Calculations on Au3BiS4 in I-42m with mBEEF (remark: doubtful: it includes the strain energy of another functional's geometry) yield a ΔE_f of 0.09 eV per atom. Calculations on LaHS2 in P2_1/m with HISS yield a lowest optical phonon frequency at Γ (imaginary shown as negative) of 71.80 1/cm. Calculations on CaLa2SiN in P4/mmm with r2SCAN (remark: without LO-TO splitting) yield a maximum zone-center phonon frequency (no LO-TO splitting) of 347 1/cm. With PBEsol, we obtain for RbLiCdO2 in C2/m a compression modulus of 51 GPa. Calculations on SrBi2O4 in C2/m (-1.5% biaxial strain in the (100) plane) with r²SCAN+D3(BJ) yield a lowest optical phonon frequency at Γ (imaginary shown as negative) of 36.61 1/cm. Calculations on Sr2CuAg3Te4 in C222 with HSE06 yield a mean atomic volume of 27.2 Å³/atom. With r²SCAN-L, we obtain for Cd2SnPbGe2P2As2 in P1 (-1.6% biaxial strain in the (100) plane) a density of states N(E) averaged over approximately E_F ± 0.2 eV of 0.063 states/eV per atom. Calculations on Ca2Mg2AsS2Cl in Imm2 (on the lattice of Ca2Mg2AsSe2Cl) with r2SCAN (remark: without LO-TO splitting) yield a maximum zone-center phonon frequency (no LO-TO splitting) of 286 1/cm. Calculations on Al4NiZn3 in P4/mmm with SevenNet-l3i5 (machine-learned potential) yield a C44 of 3.65 GPa and a Poisson's ratio ν_H in the Hill approximation of 0.439. Calculations on YFI2 in P6_3/mmc (+3% biaxial strain in the (11-20) plane) with vdW-DF yield a mean atomic volume of 31.3 Å³/atom. Calculations on SnPS3 in R-3 with r²SCAN+rVV10 (remark: without LO-TO splitting) yield a maximum zone-center phonon frequency (no LO-TO splitting) of 560 1/cm. With r2SCAN, we obtain for SnPbSi in P3m1 (on the lattice of SnGeSi) (remark: without LO-TO splitting) a maximum zone-center phonon frequency (no LO-TO splitting) of 524 1/cm. With HSE06, we obtain for B2 IrAl in Pm-3m (+2.25% biaxial strain in the (110) plane, other dimensions held) (remark: without LO-TO splitting) a maximum zone-center phonon frequency (no LO-TO splitting) of 279 1/cm. Calculations on Al4Te3SeAt4 in P1 with r²SCAN+D3(BJ) yield a hole effective mass m_h* harmonically averaged over directions of 0.583 m₀, an ω_max(Γ) of the simulation cell of 392.3 1/cm and a ΔE_mix vs. C2/m AlSeAt and C2/m AlTeAt of 4.885 meV atom⁻¹. Calculations on Sn2TeSe5S in Cm with LDA (remark: doubtful: it includes the strain energy of another functional's geometry) yield a ΔE_mix vs. P-31m Sn2TeS6 and P-31m Sn2TeSe6 of 1.620 meV atom⁻¹. Calculations on Sr2Pd3Ge in R-3m with optB88-vdW yield a mean atomic volume of 20.8 Å³/atom. With PBEsol, we obtain for ZrNi2Si2 in I4/mmm (at 5 GPa) a unit-cell edge length a of 3.696 Å, a lattice constant c of 9.577 Å, a mass density of 6.722 g/cm^3, a mean nearest-neighbor separation of 2.355 Å, a minimum first-shell coordination distance d_min of Si of 2.230 Å and a distance from Si to its farthest first-shell neighbor of 2.291 Å. In the lab, ZrNi2Si2 (I4/mmm) at ambient pressure shows a = 3.75, c = 9.68 Å (diffraction). Calculations on BP in Fm-3m with optB88-vdW yield a mean atomic volume of 10.4 Å³/atom. Experimentally, BP (F-43m) has a volume of 11.68 Å³/atom (diffraction). Calculations on ZrRuPdGa in F-43m with r²SCAN-L yield a ΔE_f of -0.58 eV per atom. With revTPSS, we obtain for CdAuSn in F-43m a density of states N(E) averaged over approximately E_F ± 0.2 eV of 0.307 states/eV per atom and an avg. Fermi velocity v_F of 11.16 10⁵ m/s. Calculations on Al5P4Sb in Cm with PBEsol yield a hole effective mass m_h* harmonically averaged over directions of 0.339 m₀, a modulus of rigidity (Hill average) of 41.38 GPa, a Young's modulus E in the Hill approximation of 105.5 GPa, a Poisson's ratio ν_H in the Hill approximation of 0.275 and a Vickers hardness H_V from an empirical formula of 6.248 GPa. Calculations on PdF4 in Fdd2 (+0.8% biaxial strain in the (001) plane) with r²SCAN+D3(BJ)-ATM (remark: without LO-TO splitting) yield a maximum zone-center phonon frequency (no LO-TO splitting) of 669 1/cm. With r2SCAN, we obtain for In3GaP3As in Cm (+2.4% biaxial strain in the (001) plane) a lowest optical phonon frequency at Γ (imaginary shown as negative) of 55.17 1/cm. Calculations on Au2HgSnTeSe3 in Cm with AM05 (remark: doubtful: it includes the strain energy of another functional's geometry) yield a ΔE_f of -0.10 eV per atom. With HSEsol, we obtain for Cd3HgZn2Te3Se3 in Cm a CBM effective mass of 0.09 m₀. With MACE-MPA-0 (machine-learned potential), we obtain for Cd2Hg2SeTe3 in P3m1 a lowest optical phonon frequency at Γ (imaginary shown as negative) of 20.68 1/cm. Calculations on MgPtCu4 in F-43m with HSE06 yield a density of states N(E) averaged over approximately E_F ± 0.2 eV of 0.252 states/eV per atom. Calculations on TiNiP in P-6m2 with PBEsol+DMFT yield a maximum long-time d-shell magnetic moment in the paramagnetic phase of 0.172 Bohr magnetons, a maximum instantaneous local moment of a d shell of 1.618 Bohr magnetons and an effective mass enhancement of 1.203. Calculations on dilithium metasilicate in Cc with r2SCAN yield a lowest optical phonon frequency at Γ (imaginary shown as negative) of 192.9 1/cm, an average electronic part of the relative permittivity of 2.575 and an orientationally averaged refractive index in the long-wavelength limit of 1.605. In experiments on Li2SiO3 (amorphous), the refractive index is 1.559 (at 589 nm, glass). With PBEsol, we obtain for BaIn2TeSe3 in C2 (-3% biaxial strain in the (100) plane) a mean atomic volume of 30.5 Å³/atom. Calculations on TiRuCN in I-4m2 with WC yield a density of states N(E) averaged over approximately E_F ± 0.2 eV of 0.704 states/eV per atom. Calculations on CdZrZn2 in P4/mmm (on the lattice of MgZrZn2) with HSE06 yield a lowest optical phonon frequency at Γ (imaginary shown as negative) of 94.76 1/cm.